Calculated properties

When TiSi2 (Cmcm) is measured, the density is 3.9 g/cm³ (C49). When TiSi2 (Cmcm) is measured, a = 3.55, b = 13.49, c = 3.55 Å (film, X-ray diffraction, on the paper's own axes).
Task: estimate the DFT-PBE result for C49-TiSi2.
Answer: lattice constant a 3.546 Å, unit-cell parameter b 13.56 Å, unit cell dimension c 3.579 Å, density 4.014 g/cc and mean distance to the closest neighbouring atom 2.504 Å

As measured, ZrO2 (P21/c) has a = 5.147, b = 5.205, c = 5.319 Å (powder XRD, on the paper's own axes). As measured, unstrained ZrO2 (monoclinic, P21/c) has a density of 5.65 g/cm³.
Q: What does DFT-PBE give for baddeleyite (ZrO2) ((001) biaxial strain, ε = +3%)?
A: The lattice constant a is 5.348 Å, the unit-cell parameter b is 5.402 Å, the unit cell dimension c is 5.272 Å, the density is 5.476 g/cc, the mean distance to the closest neighbouring atom is 2.141 Å and the distance from zirconium to the closest atom in its first coordination shell is 2.112 Å.

Experimentally, NaSH (R-3m) has a density of 1.79 g/cm³ (298 K).
Q: What does PBE+D3(BJ) give for NaSH (Pbcm, orthorhombic)?
A: The lattice constant a is 3.701 Å, the unit-cell parameter b is 7.083 Å, the unit cell dimension c is 7.403 Å, the density is 1.919 g/cc, the mean distance to the closest neighbouring atom is 1.833 Å and the shortest interatomic distance involving Na is 2.774 Å.

Task: estimate the DFT-PBE result for Ga2Co6Mn3Ge (P-3m1, trigonal) ([11-20] axis strained uniaxially by -3%).
Answer: lattice constant a 4.058 Å, unit cell dimension c 9.958 Å, density 8.743 g/cc, mean distance to the closest neighbouring atom 2.438 Å, distance from germanium to the closest atom in its first coordination shell 2.435 Å and first-shell Ge bond distance (max.) 2.487 Å